{"formula": "copper molybdate-III", "sg": "#2", "case": "-1% biaxial strain in the (001) plane", "xc": "r2SCAN meta-GGA", "volume [Å³/atom]": 11, "experiment": "unstrained CuMoO4 (P-1): volume 11.13 Å³/atom (diffraction)"}
{"formula": "LaNiO₂", "sg": "#123", "case": "+2.4% uniaxial strain along [001]", "xc": "HISS", "magnetic moment [μB/atom]": 0.2}
{"formula": "Mn₂Fe₃Al₄", "sg": "#164", "case": "at 4 GPa", "xc": "DFT (PBEsol)", "magnetic moment [μB/atom]": 0.7}
{"formula": "Sr₂PdAg", "sg": "#225", "xc": "MACE-MPA-0 (machine-learned potential)", "shear modulus (Hill average) [GPa]": 14.20, "Young's modulus (Hill average) [GPa]": 36.85, "energy relative to the P21/m structure [meV/atom]": 68.09, "Poisson's ratio (Hill average)": 0.298, "longitudinal speed of sound in a polycrystal [km/s]": 2.933, "transverse speed of sound in a polycrystal [km/s]": 1.574}
{"formula": "TiOF (titanium(III) oxyfluoride)", "sg": "#92", "case": "on the lattice of VOF", "xc": "HSE03", "theoretical band gap [eV]": 2.0}
{"formula": "hexagonal lithium peroxide", "case": "-1.5% biaxial strain in the (10-10) plane", "xc": "DFT (PBEsol)", "remark": "doubtful", "hole mass (harmonic mean over directions) [m_e]": 2.154}
{"formula": "CaCu₃PdZn₂", "sg": "#42", "case": "-1.6% biaxial strain in the (001) plane", "xc": "r2SCAN meta-GGA", "lattice constant a [Å]": 4.923, "lattice constant b [Å]": 9.130, "lattice constant c [Å]": 9.266, "density [g/cm³]": 7.463, "mean distance to the nearest neighbour [Å]": 2.521, "shortest distance from Pd to its first shell of neighbours [Å]": 2.548}
{"formula": "Mg5NiIn", "sg": "P4/mmm", "xc": "GAM", "remark": "without LO-TO splitting", "highest zone-center phonon [cm-1]": 296}
{"formula": "La₄CoBiSb", "sg": "#38", "case": "+1.5% uniaxial strain along [100]", "xc": "MACE-MPA-0 (machine-learned potential)", "volume [Å³/atom]": 30}
{"formula": "WTiS₂Se₂", "sg": "#187", "case": "+2.4% biaxial strain in the (0001) plane, other dimensions held", "xc": "GFN1-xTB (tight binding)", "remark": "doubtful: it relaxed to a cell whose proportions differ from the given one's by over 8%", "density of states within about 0.2 eV of the Fermi level [states/eV per atom]": 0.828, "energy relative to the unstrained cell [meV/atom]": 11.50, "mean in-plane stress, positive in tension [GPa]": 4.138}
{"formula": "Pb₂Ga₂O₅", "sg": "#71", "case": "on the lattice of Pb2Al2O5", "xc": "GW (G0W0@HSE06)", "theoretical smallest direct gap [eV]": 3.914}
{"formula": "Rb₄HClBr₂", "sg": "#10", "xc": "r2SCAN meta-GGA", "lowest optical phonon at the zone centre (negative if imaginary) [cm⁻¹]": 35.72}
{"formula": "OsP4", "sg": "C2221", "xc": "DFT (PBEsol)", "remark": "without LO-TO splitting", "highest zone-center phonon [cm-1]": 536}
{"formula": "Na2LiCu3C6", "sg": "R32", "case": "on the lattice of Na2LiAu3C6", "xc": "r2SCAN meta-GGA", "onset of strong absorption (10 per μm) [eV]": 2.287, "reflectance at 589 nm [%]": 19.71, "refractive index at 589 nm": 2.593, "extinction coefficient at 589 nm": 0.097, "refractive index at 193 nm": 1.570, "extinction coefficient at 193 nm": 0.588}
{"formula": "ZrNb3MoN5", "sg": "Imm2", "xc": "DFT (PBEsol)", "density of states within about 0.2 eV of the Fermi level [states/eV per atom]": 0.343}
{"formula": "double perovskite Cs₂KTbCl₆", "xc": "TASK", "largest spin moment on one atom [μB]": 5.819}